| formula | space group | case | method | remark | volume [Å³/atom] | experiment |
|---|---|---|---|---|---|---|
| CuO6V2 | P-1, No. 2 | uniaxially strained by +1% along [001] | r²SCAN | - | 12.5 | - |
| Br6C6 | P21/c, No. 14 | - | LDA | - | 19.4 | - |
| Au8In2PbSb4Sn | Cmmm, No. 65 | - | MACE-MPA-0 (machine-learned potential) | - | 24.3 | - |
| Mn3NP | Cmcm | spins ferromagnetic | HSE06 | doubtful | 14.1 | - |
| Au5Ni4Pd | Cmmm, No. 65 | - | r²SCAN | - | 14.5 | - |
| O4RuW | Cmmm, No. 65 | - | r²SCAN | - | 10.9 | - |
| SnTe | I4/mmm | - | LDA | - | 30.8 | SnTe (Fm-3m): volume = 31.45 Å³/atom (diffraction) |
| Nb3Ta8 | C2/m, No. 12 | - | r²SCAN | - | 18.1 | - |
| La4O3 | I4/mmm, No. 139 | +0.5% equibiaxial strain in (001) | SevenNet-0 (machine-learned potential) | - | 20.0 | - |
| Fe5Si | P-62m, No. 189 | - | PBEsol | - | 10.2 | - |
| Al3CoNi3Pt | Amm2, No. 38 | +1.5% equibiaxial strain in (010) | r²SCAN | - | 12.2 | - |
| Na2CuSbS4 | I-42m | - | PET-MAD-S 1.6 (machine-learned potential) | - | 24.4 | - |
| AsPTa | P2/c, No. 13 | uniaxially strained by +0.8% along [010] | r2SCAN-L | - | 17.2 | - |
| C28H20N2O2S2 | P21/c | at 1.5 GPa | rVV10 | - | 9.1 | C28H20N2O2S2 (P21/c) at ambient pressure: volume = 10.08 Å³/atom (123 K, diffraction) |
| Ti2Nb2CrN5 | R-3m | R-3m order with 29% unlike pairs | r²SCAN | - | 9.9 | - |
| SSeSn | Ima2, No. 46 | Ima2 ordering, 57% unlike pairs | PET-OMat-S+D3(BJ) (machine-learned potential) | - | 30.3 | - |